Calculated properties

When Ta₄CN (#14) is calculated with r²SCAN+rVV10, the volume per atom is 13.4 Å³ per atom.
We ran r²SCAN+rVV10 on BeTiN2 (Pna21) and found that its volume per atom is 9.6 Å³ per atom.
When MgInF₃ (magnesium indium fluoride) (#221) is calculated with r²SCAN+rVV10, the volume per atom is 13.3 Å³ per atom.
We ran r²SCAN on TaMoC (tantalum molybdenum carbide) (#62) and found that its volume per atom is 13.0 Å³ per atom.
When LiZnBe5BO8 (P-42m) is calculated with r²SCAN, the volume per atom is 7.4 Å³ per atom.
In experiments on Y2O3 (Ia-3), the volume is 14.87 Å³/atom (diffraction). When Y2O3 (R-3c) is calculated with r²SCAN, the volume per atom is 14.6 Å³ per atom.
We ran r²SCAN on NaY₁₃Mg₄Zr₂Re₂Rh₁₈ (#123) and found that its volume per atom is 18.7 Å³ per atom.
We ran r²SCAN on Mg₂NiO₄ (magnesium nickel oxide) (#91) and found that its volume per atom is 9.9 Å³ per atom.
When Hf2Ti2C3N (R3m) is calculated with r²SCAN, the volume per atom is 11.2 Å³ per atom.
When intermetallic TaNiAl (#63) is calculated with r²SCAN, the volume per atom is 13.8 Å³ per atom.
We ran revTPSS on HfWC₂ (hafnium tungsten carbide) (#194) and found that its volume per atom is 11.1 Å³ per atom.
When intermetallic Y₃CoNi₂Al₃ (#189) is calculated with r²SCAN, the volume per atom is 18.0 Å³ per atom.
When intermetallic TiRh₄Al (#123) is calculated with r²SCAN, the volume per atom is 13.8 Å³ per atom.
In the lab, YRh (Pm-3m) shows a volume of 19.77 Å³/atom (diffraction). When CsCl-type YRh is calculated with r²SCAN, the volume per atom is 19.9 Å³ per atom.
When Cu2Mg7S8 (P-3m1) is calculated with r²SCAN, the volume per atom is 17.1 Å³ per atom.
When Ca₃MgHf₂Zr₂O₁₂ (#86) is calculated with r²SCAN, the volume per atom is 12.6 Å³ per atom.
We ran r²SCAN+U on Na₂FeAlO₄ (sodium iron aluminum oxide) (#76) and found that its volume per atom is 13.2 Å³ per atom.
When NaCl-type NpTe is calculated with r²SCAN+rVV10, the volume per atom is 30.8 Å³ per atom.
When MgVO₂ (magnesium vanadium oxide) (#166) is calculated with r²SCAN, the volume per atom is 9.5 Å³ per atom.
We ran r²SCAN on La₂Th₂O₇ (lanthanum thorium oxide) (#166) and found that its volume per atom is 15.5 Å³ per atom.
When TaW2B6 (R-3m) is calculated with r²SCAN, the volume per atom is 9.1 Å³ per atom.
We ran PBEsol on intermetallic Hf₉CdSn₂ (#123) and found that its volume per atom is 20.8 Å³ per atom.
When intermetallic Sc₅Co₂Bi (#123) is calculated with r²SCAN, the volume per atom is 20.0 Å³ per atom.
When NH₄NaLi₂Lu₃Be₂F₁₇ (#146) is calculated with r²SCAN, the volume per atom is 10.4 Å³ per atom.
When Mg3PN (Pm-3m) is calculated with r²SCAN, the volume per atom is 14.3 Å³ per atom.
We ran r²SCAN on In2TeO6 (P321) and found that its volume per atom is 12.4 Å³ per atom.
When TaN (P-62m) is measured, the volume is 11.34 Å³/atom (diffraction). When TaN (tantalum nitride) (#189) is calculated with r²SCAN, the volume per atom is 11.4 Å³ per atom.
Measurements on WO3 (P21/c) find a volume of 13.22 Å³/atom (diffraction). When WO3 (Fd-3m) is calculated with r²SCAN, the volume per atom is 16.8 Å³ per atom.
When Sr₂InSbO₆ (#14) is calculated with r²SCAN, the volume per atom is 13.4 Å³ per atom.
When Be₅Zn₇P₈ (beryllium zinc phosphide) (#115) is calculated with r²SCAN, the volume per atom is 16.1 Å³ per atom.
We ran r²SCAN on Be3ZnGe4As8 (P-4) and found that its volume per atom is 20.5 Å³ per atom.
When LaCuSn (P63/mmc) is calculated with r²SCAN+rVV10, the volume per atom is 24.8 Å³ per atom.